Calculated properties

Formula & Symmetry & Case & Theory & Remark & Result & experiment \\
\hline
4H-Si & - & - & CHGNet 0.3.0 (machine-learned potential) & - & modulus of rigidity (Hill average) 44.05 GPa; Young's modulus E in the Hill approximation 110.5 GPa; C11 134.0 GPa; C12 48.19 GPa; C13 40.66 GPa; C33 146.7 GPa & Si (Fd-3m): shear modulus = 64.1 GPa, Young's modulus = 179 GPa \\
Sr$_3$NbTi$_2$O$_9$ & P4/mmm & (001)-plane biaxial strain: -3% & MACE-MPA-0 (machine-learned potential) & - & atomic volume 12.3 A^3/atom & - \\
NiAs-type PtBi & - & - & LDA & - & atomic volume 22.0 A^3/atom & volume = 22.13 Å³/atom (diffraction) \\
kagome FeSn & P6/mmm & - & r2SCAN & not the ground state & average DOS within approximately ±0.2 eV of the Fermi level 0.469 states/eV per atom; spin polarization around the Fermi energy 0.04 %; maximum site-projected spin moment 2.576 Bohr magnetons & ordered moment = 1.5 μB (B35, for Fe, 77 K) \\
Al$_3$PAs$_2$ & P3m1 & - & PBE & - & calculated band gap 1.38 eV & - \\
cubic K$_2$PtBr$_6$ & - & applied [110]–[001] shear of +2.4% & PBE & - & strain energy 0.381 meV per atom; shear stress 0.155 GPa & - \\
BaCaTi$_2$O$_6$ & P4/mmm & under 12 GPa & PBE & - & calculated band gap 1.91 eV & - \\
FeWN$_2$ & P-6m2 & - & PBEsol & - & average DOS within approximately ±0.4 eV of the Fermi level 0.555 states/eV per atom; maximum site-projected spin moment 2.394 Bohr magnetons & - \\
AlB3N4 & Imm2 & - & PBE+D4 & - & m$_e$* 0.65 m_e & - \\
HfWTi$_2$Si$_4$ & Pm & +2% axial strain in the [010] direction & SCAN & - & average DOS within approximately ±0.2 eV of the Fermi level 0.579 states/eV per atom & - \\
HfS$_2$ & P2$_1$/c & - & SevenNet-0 (machine-learned potential) & - & atomic volume 20.0 A^3/atom & - \\
MgZn3Sn2Si2N8 & C2 & +2.4% uniaxial strain along [100], other dimensions held & PBE & - & mean nearest-neighbour (NN) spacing 1.895 Å; d$_{min}$(Sn–first shell) 2.085 Å; maximum first-shell Sn–neighbour separation r$_{max}$ 2.101 Å & - \\
AgAl & P-6m2 & (0001)-plane biaxial strain: -1% & SevenNet-0 (machine-learned potential) & - & strain energy 1.011 meV per atom; mean in-plane stress (negative in compression) -0.964 GPa & - \\
cubic Y2O3 & Ia-3 & -0.5% biaxial strain in the (001) plane & PET-OMat-S+D3(BJ) (machine-learned potential) & - & strain energy 0.503 meV per atom; mean in-plane stress (negative in compression) -1.093 GPa & - \\
LiBiO3 & R-3c & on the lattice of LiNbO3 & PBEsol & - & modulus of rigidity (Hill average) 69.47 GPa; Young's modulus E in the Hill approximation 186.6 GPa; C11 313.1 GPa; C12 172.2 GPa; C13 153.4 GPa & - \\
L12 Pd$_3$Fe & Pm-3m & - & WC & - & magnetization M 1.07 μB per atom & saturation moment per atom = 0.975 μB (Cu3Au type (L1_2)) \\